Ga2SSeTe (Cc), (010) surface, 13.7 Å film | HSE06 | calculated band gap E_g 1.7 eV
L12 Ni3Ge (Pm-3m, #221), Au-for-Ni substitution, 16.7% Au substitution | r²SCAN | ⟨d⟩ from the doped site to its 12 NNs 2.580 Å | volumetric strain based on volume per atom 9.986 %
potassium sodium indium arsenide (K2NaInAs2) (C2/c, #15), P-for-As substitution, site fraction 1/8 | r²SCAN+D3(BJ) (remark: doubtful: it includes the strain energy of another functional's geometry) | ΔE_sub 0.2 eV
barium bismuth tantalum oxide (Ba2BiTaO6) (R-3, #148), Cs-for-Ba substitution, site fraction 1/8 | HSE06 | calculated largest spacing between adjacent energy levels near the Fermi level 3.773 eV | calculated occupied-unoccupied gap 0.000 eV [measured: Ba2BiTaO6 (R-3): band gap 3.2 eV (film, 40 nm, optical absorption)]
neptunium hydride (NpH3) (P-3m1, #164), Sr-for-Np substitution, site fraction 1/12 | HSE06 | density of electronic states g(E) within roughly 0.4 eV on either side of the Fermi level 0.121 states/eV per atom | spin polarization near the Fermi level -22.09 % | M_tot per cell 4.696 μ_B | maximum atom-resolved spin moment 3.050 μ_B
Sc-Zr-Mn-Bi compound Sc3Zr3MnBi2 (P-62m, #189) | r²SCAN | density of electronic states g(E) within roughly 0.4 eV on either side of the Fermi level 0.802 states/eV per atom | spin polarization near the Fermi level 36.90 % | maximum atom-resolved spin moment 2.984 μ_B
Fe-Pd-Al compound FePd6Al (P4/mmm, #123), neutral antisite Pd on the Al sublattice, calculated in a cell of 32 atoms | PBEsol | density of electronic states g(E) within roughly 0.4 eV on either side of the Fermi level 0.879 states/eV per atom | spin polarization near the Fermi level -16.18 % | M_tot per cell 16.42 μ_B | maximum atom-resolved spin moment 3.272 μ_B
Rb2NiBr5 (I4mm) | r²SCAN (remark: doubtful) | hole eff. mass (directional harmonic avg.) 1.625 mₑ
Ti2MoC2Si (P3m1, #156), neutral antisite Mo on the Ti sublattice (site 3 of 4), calculated in a cell of 48 atoms | LDA | density of electronic states g(E) within roughly 0.4 eV on either side of the Fermi level 0.425 states/eV per atom
Ta-Mo compound Ta6Mo (R-3, #148) | PET-OMAD-S (machine-learned potential) | cell volume per atom 17 Å³/atom
Nb-Mo compound NbMo5 (C2/m, #12), (010) slab, 4.5-Å-thick slab | PBEsol | specific surface energy 3.0 J m-2
V-W-Fe compound V2WFe (Fm-3m, #225), (110) slab, 8.3-Å-thick slab | r²SCAN+rVV10 (remark: doubtful: a missing or small moment may come from starting with too little spin, or none) | specific surface energy 3.5 J m-2
magnesium platinum silicide (Mg4PtSi2) (R-3m, #166), Ag-for-Pt substitution, site fraction 1/4 | r²SCAN | density of electronic states g(E) within roughly 0.4 eV on either side of the Fermi level 0.309 states/eV per atom
RbCuO (I4/mmm), Ba substituting for Rb, 1 in 12 | PBEsol (remark: doubtful) | M_tot per cell 0.333 μ_B | maximum atom-resolved spin moment 0.007 μ_B
hexagonal Be3N2(10-10) surface, 7.4-Å-thick slab | HSE06 | ionization potential (IP) 5.7 eV
geikielite (MgTiO3) (R-3, #148), Zn-for-Ti substitution, site fraction 1/8 | r²SCAN | ΔE_sub 9.4 eV